gallium(III) arsenide, (001) biaxial strain, ε = +3% by PBE → volume 24.7 Å³/atom; vs measured: unstrained GaAs (F-43m): volume 22.59 Å³/atom (diffraction)
Fe2SSe, sheet, +3% uniaxial strain along a shortest lattice vector, other dimensions held by PBE0 → calculated band gap 0.00 eV
tetragonal Zn2CdO3 (I-4m2), (001) biaxial strain, ε = +1.5% by LDA → energy relative to the unstrained cell 1.358 meV/atom, mean in-plane stress, positive in tension 1.148 GPa
rhombohedral Zn2CdMg2O5 (R3m) by MACE-MPA-0 (machine-learned potential) → shear modulus (Hill average) 36.63 GPa, Young's modulus (Hill average) 98.54 GPa, elastic constant C11 166.9 GPa, elastic constant C12 76.14 GPa, elastic constant C13 67.88 GPa, elastic constant C33 196.7 GPa
trigonal ScInN2 (P3m1) by PBEsol (remark: without LO-TO splitting) → top optical phonon 560 cm-1
ZrVN2 (P-6m2) by PET-OMat-S (machine-learned potential) → elastic constant C44 75.42 GPa, Poisson's ratio (Hill average) 0.305, longitudinal speed of sound in a polycrystal 7.663 km/s, transverse speed of sound in a polycrystal 4.060 km/s, elastic Debye temperature 620.7 K
Fe3GaO6 (R3) by PBE → largest spin moment on one atom 3.780 μB
rock-salt BaSe (Fm-3m), +2.4% biaxial strain in the (001) plane, other dimensions held by PBE → energy relative to the unstrained cell 10.55 meV/atom, mean in-plane stress, positive in tension 1.918 GPa
AuAgSn3 (C2), +3.6% shear strain between [001] and [010] by r2SCAN+rVV10 → density of states within about 0.2 eV of the Fermi level 0.350 states/eV per atom
Ba2ZrTiO6 (P4/mmm), -2% biaxial strain in the (110) plane by PET-OMat-S+D3(BJ) (machine-learned potential) → energy relative to the unstrained cell 12.03 meV/atom, mean in-plane stress, positive in tension -7.176 GPa
monoclinic LiSiVO5 (P21/m) by PBE+U → lattice constant a 4.723 Å, lattice constant b 6.266 Å, lattice constant c 6.404 Å, β of the conventional cell 93.70 °
ScTaN2 (P63/mmc) by PBEsol → volume 10.5 Å³/atom
tetragonal Pd2CaP2 (I4/mmm) by PBEsol → volume 16.3 Å³/atom
trigonal dimagnesium silicate (P-3m1), uniaxial strain ∥ [0001]: +2%, transverse dimensions constant by HSE06@PBE → calculated band gap 6.40 eV; vs measured: unstrained Mg2SiO4 (forsterite, Pnma): band gap 7.8 eV
trigonal Ti3GeO8 (P3m1) by optB88-vdW → mean electron mass 1.36 m_e
alpha-aluminium oxide, (0001) biaxial strain, ε = -1.2% by PBE (remark: doubtful) → hole mass (harmonic mean over directions) 1.323 m_e